Computed values

1. Zn2AuPd4Sc [R-3m, rhombohedral]: SevenNet-l3i5 (machine-learned potential) volume per atom 15.9 Å3/atom
2. InMo3Te3 [P63/m, hexagonal], ε_biax = -3% in the (0001) plane: PET-OMAD-S (machine-learned potential) volume per atom 23.5 Å3/atom
3. Ga4MgCdO8 [F-43m, cubic], ε_biax = -2% in the (001) plane: DFT-PBEsol volume per atom 10.9 Å3/atom
4. Li4Mg2PbSn [R-3m], +3% uniaxial strain along [0001]: MACE-MPA-0 (machine-learned potential) volume per atom 19.8 Å3/atom
5. TiN [P63/mmc]: MACE-MPA-0 (machine-learned potential) volume per atom 9.4 Å3/atom; vs measured: TiN (Fm-3m): volume = 9.51 Å³/atom (diffraction)
6. NbTiN2 [R-3m, rhombohedral]: MACE-MPA-0 (machine-learned potential) volume per atom 10.2 Å3/atom
7. hexagonal WO3 [P6/mmm], at 8 GPa: DFT-PBEsol volume per atom 14.5 Å3/atom; vs measured: WO3 (P6/mmm) at ambient pressure: volume = 14.99 Å³/atom (diffraction)
8. Hf3ZrO8 [Amm2], +1.5% biaxial strain in the (010) plane: PET-OMAD-S (machine-learned potential) volume per atom 11.1 Å3/atom
9. tungsten phosphide [P63/mmc, hexagonal], at p = 10 GPa: AM05 volume per atom 13.6 Å3/atom; vs measured: WP (Pnma) at ambient pressure: volume = 14.39 Å³/atom (diffraction)
10. w-BN [P63mc]: rev-vdW-DF2 volume per atom 5.9 Å3/atom; vs measured: BN (F-43m): volume = 5.91 Å³/atom (diffraction)
11. zinc-blende ZnS: DFT-PBEsol volume per atom 19.2 Å3/atom; vs measured: volume = 20.51 Å³/atom (diffraction)
12. Ti6AlInC2 [Pmma], -1.5% biaxial strain in the (100) plane: PET-OMat-S (machine-learned potential) volume per atom 14.6 Å3/atom
13. palladium silicide [Fm-3m, cubic]: DFT-r2SCAN volume per atom 15.4 Å3/atom; vs measured: Pd2Si (P-62m): volume = 13.94 Å³/atom (diffraction)
14. PtPd2Co [Cm, monoclinic]: EAM (force field) volume per atom 13.8 Å3/atom
15. MoVTaO8 [Cm, monoclinic], uniaxially strained by -1% along [001]: PET-OMat-S (machine-learned potential) volume per atom 13.7 Å3/atom
16. magnesium metagermanate [C2/m, monoclinic], ε_biax = -1.5% in the (001) plane: SevenNet-l3i5 (machine-learned potential) volume per atom 10.4 Å3/atom; vs measured: unstrained MgGeO3 (C2/c): volume = 10.88 Å³/atom (293 K, diffraction)